Calculated properties

Within PET-OMAD-S (machine-learned potential), orthorhombic YMoN3 (Ama2) (remark: without LO-TO splitting) is found to have a maximum zone-center phonon frequency (no LO-TO splitting) of 899 cm-1.
Within LDA, tetragonal Li2CN2 (I4/mmm) (+1% biaxial strain in the (001) plane) (remark: without LO-TO splitting) is found to have a maximum zone-center phonon frequency (no LO-TO splitting) of 2089 cm-1. Measurements on unstrained Li2CN2 (I4/mmm) find a highest zone-centre phonon of 2035 cm⁻¹ (powder, diffuse-reflectance FTIR).
Within HSE06, tetragonal Mg2HfAl (P4/mmm) (remark: without LO-TO splitting) is found to have a maximum zone-center phonon frequency (no LO-TO splitting) of 307 cm-1.
Within MACE-MPA-0 (machine-learned potential), tetragonal CaNiCl4 (I4/mcm) (remark: without LO-TO splitting) is found to have a maximum zone-center phonon frequency (no LO-TO splitting) of 286 cm-1.
Within PBEsol, trigonal Sr2In6Ge (P-3m1) (remark: without LO-TO splitting) is found to have a maximum zone-center phonon frequency (no LO-TO splitting) of 162 cm-1.
Within SevenNet-l3i5 (machine-learned potential), tetragonal Ru4Pd5 (I4/mmm) (remark: without LO-TO splitting) is found to have a maximum zone-center phonon frequency (no LO-TO splitting) of 268 cm-1.
Within rVV10, orthorhombic C13H9NSe (P212121) (at 1 GPa) (remark: without LO-TO splitting) is found to have a maximum zone-center phonon frequency (no LO-TO splitting) of 3145 cm-1.
Sr2SH2 (I4/mmm) was studied in PET-MAD-S 1.6 (machine-learned potential) (remark: without LO-TO splitting), where its maximum zone-center phonon frequency (no LO-TO splitting) equals 1005 cm-1.
Within EAM (force field), rhombohedral CoPtCu5 (R3m) (remark: without LO-TO splitting) is found to have a maximum zone-center phonon frequency (no LO-TO splitting) of 282 cm-1.
Within HSE06, trigonal Zr3TaIn2C2 (P3m1) (remark: without LO-TO splitting) is found to have a maximum zone-center phonon frequency (no LO-TO splitting) of 613 cm-1.
Within PBEsol, orthorhombic Ga2AlPAs2 (Imm2) (-2% biaxial strain in the (010) plane) (remark: without LO-TO splitting) is found to have a maximum zone-center phonon frequency (no LO-TO splitting) of 427 cm-1.
Within PET-OMat-S (machine-learned potential), rhombohedral Mg4Pt2PdCu (R-3m) (remark: without LO-TO splitting) is found to have a maximum zone-center phonon frequency (no LO-TO splitting) of 294 cm-1.
tetragonal CuGaCl4 (I-4) was studied in PBEsol (remark: doubtful; without LO-TO splitting), where its maximum zone-center phonon frequency (no LO-TO splitting) equals 369 cm-1.
trigonal CoNi2Sn3 (P-3m1) was studied in HSE06 (remark: doubtful: it relaxed to a cell whose proportions differ from the given one's by over 8%; without LO-TO splitting), where its maximum zone-center phonon frequency (no LO-TO splitting) equals 187 cm-1.
Within PBEsol, tetragonal SrRh2SiGe (I4mm) (remark: without LO-TO splitting) is found to have a maximum zone-center phonon frequency (no LO-TO splitting) of 355 cm-1.
InGa3AlSb5 (Cm) was studied in PBEsol (remark: doubtful: it relaxed to a cell whose proportions differ from the given one's by over 8%; without LO-TO splitting), where its maximum zone-center phonon frequency (no LO-TO splitting) equals 316 cm-1.
Within PBEsol, GaAl2P3 (P3m1) (remark: without LO-TO splitting) is found to have a maximum zone-center phonon frequency (no LO-TO splitting) of 441 cm-1.
Within PET-OMat-S (machine-learned potential), orthorhombic Mg3Hg2S4Te (Imm2) (remark: without LO-TO splitting) is found to have a maximum zone-center phonon frequency (no LO-TO splitting) of 336 cm-1.
octafluoronaphthalene (C10F8) (at 1 GPa) was studied in rVV10 (remark: without LO-TO splitting), where its maximum zone-center phonon frequency (no LO-TO splitting) equals 1634 cm-1.
trigonal V2W4C3N3 (P3m1) was studied in PET-OMat-S (machine-learned potential) (remark: without LO-TO splitting), where its maximum zone-center phonon frequency (no LO-TO splitting) equals 737 cm-1.
Within r2SCAN, trigonal RbAgSiBr6 (P312) (remark: without LO-TO splitting) is found to have a maximum zone-center phonon frequency (no LO-TO splitting) of 325 cm-1.
tetragonal Pd4SnSb (P4mm) was studied in r2SCAN (remark: without LO-TO splitting), where its maximum zone-center phonon frequency (no LO-TO splitting) equals 199 cm-1.
TiV2Co (Immm) was studied in MACE-MPA-0 (machine-learned potential) (remark: without LO-TO splitting), where its maximum zone-center phonon frequency (no LO-TO splitting) equals 263 cm-1.
Within MACE-MPA-0 (machine-learned potential), tetragonal MnNiSi4 (P4/mmm) (remark: without LO-TO splitting) is found to have a maximum zone-center phonon frequency (no LO-TO splitting) of 415 cm-1.